Calculated properties

crystal & space group & case & experiment & method & remark & result \\
\hline
Ag$_4$Au$_3$ & Immm, orthorhombic & +1.2% uniaxial strain along [010] & - & DFT (r2SCAN) & - & density of states within about 0.2 eV of the Fermi energy 0.228 states/eV per atom; strain energy E$_s$ 0.443 meV per atom; uniaxial stress (tension positive) 0.697 GPa \\
CoFe$_2$ & P$\bar{3}$m1, trigonal & +3% biaxial strain in the (0001) plane & - & r²SCAN+rVV10 & - & computed band gap E$_g$ 0.0 eV \\
Mo$_4$TaTi & P$\bar{3}$m1, trigonal & - & - & PET-OMat-S (machine-learned potential) & without LO-TO splitting & highest Γ-point phonon frequency 284 cm^-1 \\
AlMgZr$_2$ & Pmmm, orthorhombic & on the lattice of Zr2ZnAl & - & DFT (r2SCAN) & - & room-temperature resistivity 34 micro-ohm cm \\
Ba$_2$LiPd & R3m, rhombohedral & - & - & DFT (PBEsol) & - & computed band gap E$_g$ 0.0 eV \\
As$_2$BaO$_8$Zr & P$\bar{3}$m1, trigonal & - & - & PBEsol0 & - & computed band gap E$_g$ 6.4 eV \\
Fe$_2$TaZr & P4/mmm, tetragonal & - & - & DFT (r2SCAN) & - & average volume per atom 15 Å3/atom \\
BiCo$_2$SbZr$_2$ & P$\bar{4}$m2, tetragonal & 2 + 2 superlattice & - & PET-OMat-S (machine-learned potential) & - & E$_{form}$ -0.6 eV atom⁻¹ \\
CsPbSb & R3m, rhombohedral & - & - & DFT (LDA) & doubtful & average electron effective mass 0.25 m_0 \\
O$_{12}$ScWY$_5$ & P1, triclinic & - & - & r²SCAN+rVV10 & - & E$_{form}$ -3.7 eV atom⁻¹ \\
CaAl2Si2-type BaCd2As2 & P-3m1 & at 0.5 GPa & BaCd2As2 (CaAl2Si2-type trigonal, P-3m1) at ambient pressure: band gap 0.4 eV (ceramic, four-probe electrical resistivity versus temperature) & hybrid DFT (HSE06) & - & computed band gap E$_g$ 1.0 eV \\
NiPdSnTi & F$\bar{4}$3m, cubic & - & - & DFT (r2SCAN) & - & ρ$_{calc}$ 8.977 g cm⁻³; nearest-neighbor distance averaged over all atoms 2.711 Å; a-axis length 6.261 Å; mean bond length between the Sn site and its 8 nearest neighbours 2.711 Å \\
Al$_3$As$_5$B$_2$ & I$\bar{4}$m2, tetragonal & - & - & BLYP & - & computed direct band gap 0.831 eV \\
AuBr$_2$ClK$_4$ & P2/m, monoclinic & - & - & hybrid DFT (HSE06) & - & computed direct band gap 3.814 eV \\
Y2O3 & Pbcn & at 20 GPa & Y2O3 (cubic, Ia-3) at ambient pressure: static permittivity 15 & DFT (PBEsol) & - & ε(0) 18 \\
C$_4$Ge$_3$Ti & P3m1, trigonal & - & - & DFT (PBEsol) & - & second-order elastic constant C$_{13}$ 75.87 GPa; second-order elastic constant C$_{33}$ 382.4 GPa; second-order elastic constant C$_{44}$ 61.39 GPa; Poisson's ratio (Voigt–Reuss–Hill average) 0.266; aggregate compressional wave velocity V$_P$ 7.608 km/s; isotropic aggregate V$_S$ 4.297 km/s \\